First-principles data

| Crystal | Space group | Case | Method | Remark | Calculated bandgap energy [eV] | lab value |
|---|---|---|---|---|---|---|
| Ta4Ga2C | Pbam | - | hybrid DFT (HSE06) | - | 0.0 | - |
| Hf<sub>3</sub>RhCu<sub>2</sub> | P4/mmm | (101) surface plane, 9.2 Å film | HSE12 | - | 0.0 | - |
| Fe2NiGa | I4/mmm | (100) surface, 5.2 Å film | PBEsol+DMFT | - | 0.0 | - |
| Rh<sub>2</sub>CoAl<sub>3</sub> | P4/mmm | (101) surface plane, 11.1 Å film | HISS | - | 0.0 | - |
| MoPtNi<sub>2</sub> | I-4m2 | (100) surface plane, 7.3 Å film | DFT (PBEsol) | - | 0.0 | - |
| Al<sub>5</sub>Ga<sub>3</sub>Ge<sub>4</sub>O<sub>20</sub> | P1 | - | PBEsol+D3(BJ) | - | 3.3 | - |
| HgSe | Pmmn | (100) surface, 8.7 Å film | DFT-LDA | - | 0.7 | bulk HgSe (F-43m): band gap = 0.0 eV (zero-gap material) |
| CsCaMnCl<sub>6</sub> | C2 | - | HSE12 | - | 2.5 | - |
| Hf5W | Cmmm | - | DFT-LDA | - | 0.0 | - |
| Nb<sub>5</sub>Se<sub>4</sub> | I4/m | (110) surface plane, 13.9 Å film | r2SCAN+SOC | - | 0.0 | bulk Nb5Se4 (I4/m): band gap = 0 eV (a metal, no gap) |
| TiGeO<sub>4</sub> | C2/m | (110) surface plane, 3.5 Å film | HISS | - | 5.6 | - |
| InAl4As2Sb3 | Cm | (010) surface, 8.5 Å film | hybrid DFT (HSE06) | - | 1.5 | - |
| ZrPdIn<sub>2</sub> | Cmcm | (001) surface plane, 13.9 Å film | r2SCAN-L | - | 0.0 | - |
| Cu<sub>3</sub>AgCd<sub>2</sub>Ge<sub>2</sub>S<sub>2</sub>Te<sub>6</sub> | P1 | - | hybrid DFT (HSE06) | - | 0.8 | - |
| Nb<sub>4</sub>VGe<sub>3</sub> | I4/mcm | (101) surface plane, 11.2 Å film | N12 | - | 0.0 | - |
| CdHg2SeTe2 | Imm2 | (100) surface, 6.8 Å film | HISS+SOC | - | 1.5 | - |
| Pd<sub>4</sub>Ag | Immm | (001) surface plane, 20.8 Å film | DFT (PBEsol) | - | 0.0 | - |
| CsKNa<sub>2</sub>Te<sub>2</sub> | P2<sub>1</sub>/m | - | GW (G0W0 from PBEsol) | - | 3.2 | - |
| In2V2O7 | C2/m | (110) surface, 15.4 Å film | hybrid DFT (HSE06) | doubtful: the cells may be in different spin or electronic states, so their differences needn't come from the stated change | 0.6 | - |
| YScPt2 | Fm-3m | (110) surface, 9.5 Å film | HSEsol | - | 0.0 | - |
| TlMnCl<sub>3</sub> | Pnma | (001) surface plane, 7.2 Å film | hybrid DFT (HSE06) | - | 4.2 | - |
| PtZn<sub>3</sub> | I4/mmm | (100) surface plane, 5.7 Å film | AM05 | - | 0.0 | - |
| YSc<sub>3</sub>GaN<sub>5</sub> | Imm2 | - | HLE17 | - | 0.9 | - |
| KLiTlSb | R3m | (11-20) surface plane, 9.4 Å film | hybrid DFT (HSE06) | - | 0.9 | - |